Calculated properties

Ge2Al2Se5 (P-3m1) by rev-vdW-DF2 → average volume per atom 22.0 A^3/atom
alpha-quartz GeO2 (P3_221) by rigid-ion Morse (force field) → average volume per atom 16.6 A^3/atom [measured: volume = 13.54 Å³/atom (298 K, diffraction)]
Hf2TiSnS8, sheet, +0.5% uniaxial strain in its plane, at right angles to a shortest lattice vector by PBE → electron effective mass m* 0.36 m_0
Fe4STe3 (I4mm), at 12 GPa by PBE+D3(BJ) → net spin moment 0.91 μB/atom
Cd4SnGeSi2N8 (P1), on the lattice of Zn4SnGeSi2N8 by HSE06@PBE → calculated Eg (direct) 2.997 eV
Pb2TaSnO6 (P4/mmm) by MACE-MPA-0 (machine-learned potential) → average volume per atom 14.3 A^3/atom
TaNbW5Mo (R3m) by r2SCAN → unit-cell edge length a 4.525 Å, c 22.14 Å, theoretical density 16.36 g/cm³, average nearest-neighbor distance 2.739 Å
VNbO4 (Pmma), -1.5% uniaxial strain along [010] by LDA → net spin moment 0.27 μB/atom
Ta2NS (Amm2) by PBE → electronic DOS in a window of about ±0.4 eV centered on the Fermi energy 0.456 states/eV per atom
InSe, ultrathin sheet, -1.5% biaxial strain in its plane by PBE → E_vac − E_VBM 6.03 eV
RuCoAl2 (P4/mmm), +2% uniaxial strain along [110] by PBE → calculated bandgap 0.00 eV
SnSi2O6 (C222), +4.5% biaxial strain in the (001) plane by rigid-ion Morse (force field) → average volume per atom 17.2 A^3/atom
rock-salt SrSe (Fm-3m), +1.2% uniaxial strain along [001] by SevenNet-0 (machine-learned potential) → energy difference ΔE with respect to the unstrained lattice 1.009 meV atom⁻¹, uniaxial stress σ (positive in tension) 0.846 GPa
WFe (Cmmm), +2% uniaxial strain along [001] by PBE → calculated bandgap 0.00 eV
KRbBi2F8 (P2/m) by PBE+D3 → calculated Eg (direct) 4.716 eV
W3FeB8 (P3m1) by SevenNet-l3i5 (machine-learned potential) → Hill shear modulus 110.1 GPa, Young's modulus (Voigt–Reuss–Hill average) 296.7 GPa, C11 475.7 GPa, C12 249.5 GPa, C13 220.0 GPa, C33 605.4 GPa
VMoSeTe3 (P3m1) by r2SCAN → highest spin magnetic moment among all atomic sites 1.108 μ_B
MoGa7 (Fm-3m) by PET-OMat-S (machine-learned potential) (remark: without LO-TO splitting) → ω_max(Γ) 203 1/cm
PdNiAg2 (Pmmm), +1.6% biaxial strain in the (010) plane, other dimensions held by SevenNet-l3i5 (machine-learned potential) → energy difference ΔE with respect to the unstrained lattice 6.585 meV atom⁻¹, mean in-plane stress σ∥ (positive = tensile) 4.002 GPa
Ti5SiN8 (F-43m), +2% biaxial strain in the (001) plane by mBJ → directionally averaged hole effective mass (harmonic mean) 0.832 m_0
Cr3P (I-42m) by PBEsol → formation energy -0.41 eV/atom [measured: Cr3P (I-4): formation enthalpy = -184.2 kJ/mol (powder, 298.15 K, Knudsen effusion and DSC)]
TiSi (Cmmm) by PBEsol → average volume per atom 14.1 A^3/atom
In2GaAlS6 (R3) by PBE → electron effective mass m* 0.09 m_0
ordered Cd0.5Zn0.5Te (P-4m2), -1.2% biaxial strain in the (110) plane by PBE → electron effective mass m* 0.08 m_0
CdPbO2 (P21/m) by HSE06@PBE → calculated bandgap 1.68 eV
ordered Cd0.5Hg0.5Te (P-4m2) by PBEsol → Hill shear modulus 13.95 GPa, Young's modulus (Voigt–Reuss–Hill average) 37.66 GPa, C11 64.53 GPa, C12 24.61 GPa, C13 36.14 GPa, C33 52.28 GPa
NaLiAg2In4S8 (C2), +4.5% biaxial strain in the (001) plane by PBEsol → electron effective mass m* 0.16 m_0
NiHf2 (Fm-3m) by MACE-MPA-0 (machine-learned potential) → lowest optical-branch frequency at the BZ center (negative for an imaginary mode) 81.04 1/cm
NbMoS2Se2 (P-6m2) by GFN1-xTB (tight binding) → C33 102.5 GPa, C44 3.65 GPa, Voigt-Reuss-Hill Poisson ratio ν_VRH 0.355
In2GaTe3 (Immm) by LAK → electronic DOS in a window of about ±0.2 eV centered on the Fermi energy 0.366 states/eV per atom
simple cubic Bi by PBEsol → average volume per atom 33.5 A^3/atom [measured: Bi (R-3m): volume = 35.38 Å³/atom (diffraction)]
ordered Hf0.75Zr0.25O2 (P-4m2), +0.75% biaxial strain in the (100) plane by PBEsol → average volume per atom 11.0 A^3/atom